Calculated properties

HSE predicts that ZrGe2N4 (R3m) (+3% uniaxial strain along [0001]) has a calculated Eg of 1.83 eV. LDA predicts that Ti4InAlP2 (No. 187) (remark: doubtful: it includes the strain energy of another functional's geometry) has an E_form of -0.77 eV per atom. revPBE predicts that MgSiO3 (R3c) has a calculated Eg^dir of 4.953 eV. When MgSiO3 (enstatite, Pbca) is measured, the band gap is 8.8 eV (300 K, normal-incidence specular reflectance). GFN1-xTB (tight binding) gives CSi9 (No. 44) (remark: without LO-TO splitting) a maximum zone-center phonon frequency (no LO-TO splitting) of 587 cm-1. GGA-PBE gives B2 RuAl a D(E) averaged from about 0.2 eV below to about 0.2 eV above EF of 0.821 states/eV per atom, a mean Fermi speed of 5.419 10⁵ m/s, a GH of 105.9 GPa, a Young's modulus (Voigt–Reuss–Hill average) of 269.9 GPa, an elastic stiffness constant C11 of 311.8 GPa and an elastic stiffness constant C12 of 143.6 GPa. Experimentally, RuAl (Pm-3m) has a shear modulus of 106 GPa (polycrystal, experimental column of Table 8) and a Young's modulus of 267 GPa. SevenNet-l3i5 (machine-learned potential) predicts that InGaNAs (No. 160) has a bulk modulus B of 73 GPa. GGA-PBE gives GeSi2N4 (R3m) (-2.4% uniaxial strain along [1-100]) a uniaxial stress σ (positive in tension) of -12.94 GPa. r2SCAN+rVV10 gives WMo3Te8 (No. 44) (remark: doubtful: two programs disagree under rev-vdW-DF2) an orientationally averaged effective hole mass (harmonic average) of 1.359 m0. PET-MAD-S 1.6 (machine-learned potential) gives HfN (No. 194) a V/N of 11.5 Å³ per atom. As measured, HfN (Fm-3m) has a volume of 11.53 Å³/atom (diffraction). rSCAN predicts that RuRhCo2 (P3m1) (-0.75% biaxial strain in the (0001) plane) has a D(E) averaged from about 0.2 eV below to about 0.2 eV above EF of 0.976 states/eV per atom, a mean Fermi speed of 3.716 10⁵ m/s, a spin polarization ratio near the Fermi energy of -19.47 % and a maximum spin magnetic moment on a single atom of 1.915 μ_B. WC gives Sr2CdReO6 (No. 225) a magnetic moment per atom of 0.10 μB/atom. r²SCAN gives InGa2AlAs4 (No. 115) (uniaxial [100] strain of -3.6%) (remark: without LO-TO splitting) a maximum zone-center phonon frequency (no LO-TO splitting) of 385 cm-1. LDA gives 4H-SiC a calculated Eg^dir of 3.315 eV. In the lab, SiC (3C, F-43m) shows a smallest direct gap of 6.0 eV (298 K). GGA-PBEsol predicts that In2GaAlO6 (No. 8) has an E_form of -1.97 eV per atom. r²SCAN predicts that Be2Ta (Fd-3m) (at 12 GPa) has a V/N of 10.8 Å³ per atom. GGA-PBE predicts that Li2TaNbO6 (R-3) has a V/N of 10.9 Å³ per atom.